Simulation summary

GGA-PBEsol predicts that KRbLaAsSe4 [P2/m] has a transverse wave speed c_T in a polycrystalline solid of 2.095 km/s and an elastic Debye temperature θ_D of 224.2 K.

GGA-PBEsol predicts that Li2WOF5 [Cm, monoclinic] has a V/N of 11 Å³/atom.

rev-vdW-DF2 predicts that rock-salt InSe (remark: without LO-TO splitting) has a top zone-centre optical mode of 96 1/cm. Experimentally, InSe (gamma (layered), R3m) has a highest zone-centre phonon of 227 cm⁻¹ (Raman).

PET-MAD-S 1.6 (machine-learned potential) predicts that ordered CuBS0.5Te0.5Se [C2, monoclinic] has a V/N of 17 Å³/atom.